PBEsol run on BeMgO2 (space group P3m1) finished: theoretical Eg = 3.8 eV
rVV10 run on B₂NP (space group C2/m, #12) finished: theoretical Eg = 0.7 eV
PBE run on CaZnAsI (space group Pmm2) finished: theoretical Eg = 1.1 eV
MS2 run on CsTlSnF₆ (space group P3m1, #156) finished: theoretical Eg = 5.1 eV
PBE run on Hf₂ZrTi₂N₅ (space group Cm, #8), under biaxial strain of -2.4% in the (010) plane finished: theoretical Eg = 0.0 eV
HSE06@PBE run on Sn3GeO8 (space group R-3) finished: theoretical Eg = 1.9 eV
TPSS run on LaScO₃ (lanthanum scandium oxide) (space group P3m1, #156) finished: theoretical Eg = 3.7 eV [experiment: LaScO3 (Pnma): band gap = 6.0 eV (onset of optical conductivity)]
BLYP run on rock-salt zirconium monosulfide (space group Fm-3m, #225) finished: theoretical Eg = 0.0 eV [experiment: band gap = 0 eV (NaCl type, a metal, no gap)]